Within r²SCAN+U, Ca3V2Si4O14 [C2/c] is found to have a heat of formation of -3.13 eV per atom.
Within DFT (r2SCAN), gamma-Ba4Ta2O9 [P63/m, #176] is found to have a heat of formation of -3.23 eV per atom.
Sr3Mg2Al9 [Immm, #71] was studied in HSEsol, where its heat of formation equals -0.22 eV per atom.
NaLaTa2O7 [I-4m2, #119] was studied in DFT (r2SCAN), where its heat of formation equals -3.18 eV per atom.
Within r²SCAN+U, FeTiTaO6 [P42nm, #102] is found to have a heat of formation of -2.81 eV per atom.
Within r²SCAN+rVV10, ordered Hg0.75Zn0.25S [P-43m, #215] is found to have a heat of formation of -0.38 eV per atom.
CaAu3Si [P4/nmm, #129] was studied in DFT (r2SCAN), where its heat of formation equals -0.55 eV per atom.
Within r²SCAN+rVV10, BaAs2 [Pc, #7] is found to have a heat of formation of -0.99 eV per atom.
Within DFT (r2SCAN), BaAu3Ge [P4/nmm, #129] is found to have a heat of formation of -0.58 eV per atom.
L21 Co2TiAl was studied in DFT (r2SCAN), where its heat of formation equals -0.60 eV per atom. In experiments on it, the formation enthalpy is -220 kJ/mol (powder, 298 K, high-temperature direct synthesis calorimetry).
Within r²SCAN+rVV10, alpha-GeTe [R3m, #160] is found to have a heat of formation of -0.04 eV per atom. When GeTe (R3m) is measured, the formation enthalpy is -7.8 kcal/mol (298 K).
MgF2 [Pbcn, #60] was studied in DFT (r2SCAN), where its heat of formation equals -3.83 eV per atom. As measured, MgF2 (P42/mnm) has a formation enthalpy of -1124.2 kJ/mol (298 K).
Within r²SCAN+U+rVV10, CoHPO3·H2O [Pca21] is found to have a heat of formation of -1.48 eV per atom.
ordered CdPbSb1.5P0.5 [C2, #5] was studied in r²SCAN+rVV10, where its heat of formation equals 0.06 eV per atom.
Within DFT (r2SCAN), SrCu2Cd2 [C2/m, #12] is found to have a heat of formation of -0.14 eV per atom.
Within DFT (r2SCAN), Fe5Al4Si [P4/mmm, #123] (NM calculation) is found to have a heat of formation of -0.14 eV per atom.
Ca5P8 [C2/m] was studied in DFT (r2SCAN), where its heat of formation equals -1.08 eV per atom.
Mn2V3O8 [C2/m] was studied in hybrid DFT (HSE06), where its heat of formation equals -2.42 eV per atom.
Within DFT (r2SCAN), TlAuS2 [P4/mbm, #127] is found to have a heat of formation of -0.25 eV per atom.
LiSrP [P63/mmc, #194] was studied in r²SCAN+rVV10, where its heat of formation equals -1.16 eV per atom.
Sb2SiTe4 [R-3m, #166] was studied in r²SCAN+rVV10, where its heat of formation equals -0.02 eV per atom.
Within DFT (r2SCAN), β-Ga2O3 [C2/m, #12] is found to have a heat of formation of -2.09 eV per atom. As measured, it has a formation enthalpy of -1089 kJ/mol (298 K, Kubaschewski thermochemical tables).
Within hybrid DFT (HSE06), BaSiP2 [C2/c, #15] is found to have a heat of formation of -0.83 eV per atom.
Within DFT (r2SCAN), Fe6CoGe [R-3m, #166] is found to have a heat of formation of -0.09 eV per atom.